Computed values

Zr3Fe2Cu (space group Cmmm, No. 65), biaxial ε_∥ = +2%, (001) plane
functional: PET-OMat-S (machine-learned potential)
E(ε) − E(0): 8.234 meV per atom
⟨σ_∥⟩ (tension positive): 4.024 GPa

Ni4In5 (space group I4/mmm, No. 139)
functional: HISS
near-Fermi-level density of states (DOS, window half-width ≈ 0.2 eV): 0.277 states/eV per atom

silicon(IV) oxide (SiO2) (space group P6322, No. 182), -1.6% strain applied along the [0001] axis
functional: non-SCC DFTB (tight binding)
V/N: 15 Å³/atom
expt.: unstrained SiO2 (P3221): volume = 12.56 Å³/atom (298 K, diffraction)

6H-carborundum (space group P63mc, No. 186), initialized in form 2 of P63mc
functional: non-SCC DFTB (tight binding)
V/N: 11 Å³/atom
expt.: volume = 10.36 Å³/atom (6-layer polytype, diffraction)

CaMgCu2Al2 (space group P-3m1)
functional: r²SCAN
theoretical energy gap: 0.0 eV

MgLi2SnS4 (space group P-42m, No. 111)
functional: PET-OMAD-S (machine-learned potential)
bulk modulus K: 40 GPa

AlB2N2P (space group P3m1, No. 156)
functional: PET-OMAD-S (machine-learned potential)
heat of formation: -0.7 eV/atom

calcium monoselenide (CaSe) (space group Pm-3m, No. 221)
functional: DFT-LDA
conduction-band effective mass: 0.44 m_e

Bi2Si2O7 (space group C2/m), +1% biaxial strain in the (001) plane
functional: MACE-MPA-0 (machine-learned potential)
V/N: 14 Å³/atom

Mg5Co6Al (space group Immm, No. 71)
functional: GGA-PBEsol
heat of formation: 0.1 eV/atom

TiNiSi3 (space group Cmmm, No. 65)
functional: r²SCAN+rVV10
V/N: 14 Å³/atom

PdPtSi (space group P4/nmm, No. 129)
functional: GGA-PBEsol
V/N: 15 Å³/atom

O (space group Cmme)
functional: r²SCAN+D3(BJ)+SOC
V/N: 12 Å³/atom

Li2ZnSiS2Te2 (space group C2)
functional: r²SCAN
median ħω of optical transitions: 5.765 eV

WCu2Al (space group P4/mmm, No. 123)
functional: GGA-PBEsol
lowest ω_opt(Γ) (< 0 if imaginary): 131.6 cm^-1

Y2Cr2C3 (space group C2/m, No. 12), biaxial ε_∥ = +1%, (001) plane
functional: r²SCAN+rVV10+SOC
near-Fermi-level density of states (DOS, window half-width ≈ 0.2 eV): 0.638 states/eV per atom